DFT results

NbAgNi4 in F-43m, no. 216
functional: optPBE-vdW
remark: without LO-TO splitting
highest optical phonon frequency at Γ: 382 1/cm

Ba2PtAu in Amm2, no. 38, using the Ca2PtAu cell parameters
functional: DFT-r2SCAN
remark: without LO-TO splitting
highest optical phonon frequency at Γ: 163 1/cm

TlInZnSiTe4 in I222
functional: SevenNet-l3i5 (machine-learned potential)
remark: without LO-TO splitting
highest optical phonon frequency at Γ: 326 1/cm

Bi2WO6 in Aea2, no. 41, [010] axis strained uniaxially by -0.75%
functional: DFT-PBEsol
remark: without LO-TO splitting
highest optical phonon frequency at Γ: 970 1/cm
experimental value: unstrained Bi2WO6 (orthorhombic Aurivillius, Pca21): highest zone-centre phonon = 816 cm⁻¹ (powder, 300 K, Raman)

CaLaCoCu in Amm2, no. 38
functional: DFT-r2SCAN
remark: without LO-TO splitting
highest optical phonon frequency at Γ: 189 1/cm

CaInCl3 in Cmcm, no. 63, using the CaInBr3 cell parameters
functional: DFT-r2SCAN
remark: without LO-TO splitting
highest optical phonon frequency at Γ: 223 1/cm

TiMoCu in P4/nmm
functional: DFT-r2SCAN
remark: without LO-TO splitting
highest optical phonon frequency at Γ: 293 1/cm

Sr2ScBiO6 in R-3
functional: DFT-r2SCAN
remark: without LO-TO splitting
highest optical phonon frequency at Γ: 714 1/cm

ZrSnSSe3 in P3m1, no. 156, P = 2 GPa
functional: PET-MAD-S 1.6+D3(BJ) (machine-learned potential)
remark: without LO-TO splitting
highest optical phonon frequency at Γ: 310 1/cm

In2Al2NP3 in Pmm2, no. 25, [010] axis strained uniaxially by +3%
functional: PET-OMAD-S (machine-learned potential)
remark: without LO-TO splitting
highest optical phonon frequency at Γ: 612 1/cm

CoIr3Sb4Se4 in R3, no. 146
functional: DFT-HSE06
remark: without LO-TO splitting
highest optical phonon frequency at Γ: 271 1/cm

ordered Ti3In0.5Ga0.5 in P-6m2, no. 187, using the Ti6InBi cell parameters
functional: DFT-PBEsol
remark: without LO-TO splitting
highest optical phonon frequency at Γ: 255 1/cm

SrGaP in P4/nmm, no. 129, using the SrSnP cell parameters
functional: DFT-HSE06
remark: without LO-TO splitting
highest optical phonon frequency at Γ: 382 1/cm

V5Ge in Cmmm, no. 65, using the V5Sn cell parameters
functional: DFT-PBEsol
remark: without LO-TO splitting
highest optical phonon frequency at Γ: 272 1/cm

Ti2MoVN4 in P3m1, no. 156, using the Cr2MoVN4 cell parameters
functional: DFT-PBEsol
remark: without LO-TO splitting
highest optical phonon frequency at Γ: 724 1/cm

BaHfV2O8 in P-3m1, no. 164
functional: BEEF-vdW
remark: without LO-TO splitting
highest optical phonon frequency at Γ: 944 1/cm

SrMgAg2Si2 in P-3m1, no. 164
functional: DFT-HSE06
remark: without LO-TO splitting
highest optical phonon frequency at Γ: 255 1/cm

Ti6PtGa in Pm-3, no. 200
functional: PET-MAD-S 1.6 (machine-learned potential)
remark: without LO-TO splitting
highest optical phonon frequency at Γ: 289 1/cm

MgNiCuZn in F-43m, no. 216
functional: DFT-PBEsol
remark: without LO-TO splitting
highest optical phonon frequency at Γ: 314 1/cm

AlBN2 in R3m, no. 160, [0001] axis strained uniaxially by -0.75%
functional: DFT-r2SCAN
remark: without LO-TO splitting
highest optical phonon frequency at Γ: 1179 1/cm

SrZnC2O6 in R-3, -0.75% biaxial strain in the (10-10) plane
functional: DFT-r2SCAN
remark: without LO-TO splitting
highest optical phonon frequency at Γ: 1426 1/cm

NbMo in Pm-3m, no. 221
functional: DFT (LDA)
remark: without LO-TO splitting
highest optical phonon frequency at Γ: 260 1/cm

MgIrRhAl in F-43m
functional: DFT-r2SCAN
remark: without LO-TO splitting
highest optical phonon frequency at Γ: 357 1/cm

ZnIn4N4S in R3m, no. 160
functional: PET-OMat-S (machine-learned potential)
remark: without LO-TO splitting
highest optical phonon frequency at Γ: 561 1/cm

Tl4IrO4 in C2/m, no. 12
functional: DFT-r2SCAN
remark: without LO-TO splitting
highest optical phonon frequency at Γ: 692 1/cm

Al2Si in P-3m1, no. 164
functional: r2SCAN+D3(BJ)
remark: without LO-TO splitting
highest optical phonon frequency at Γ: 333 1/cm

Zn3SbI3 in Pm, no. 6
functional: DFT-r2SCAN
remark: without LO-TO splitting
highest optical phonon frequency at Γ: 244 1/cm

YZnSbO in R-3m, no. 166
functional: DFT-PBEsol
remark: without LO-TO splitting
highest optical phonon frequency at Γ: 456 1/cm

YLaAl4 in F-43m, no. 216, using the YScAl4 cell parameters
functional: DFT-r2SCAN
remark: without LO-TO splitting
highest optical phonon frequency at Γ: 427 1/cm

CoSi2 in I4/mcm, no. 140
functional: PET-OMAD-S (machine-learned potential)
remark: without LO-TO splitting
highest optical phonon frequency at Γ: 423 1/cm

BaPdZn2Ga in Imm2, no. 44, P = 2 GPa
functional: DFT-PBEsol
remark: without LO-TO splitting
highest optical phonon frequency at Γ: 202 1/cm

HgTaPd in P4/nmm, no. 129
functional: DFT-PBEsol
remark: without LO-TO splitting
highest optical phonon frequency at Γ: 202 1/cm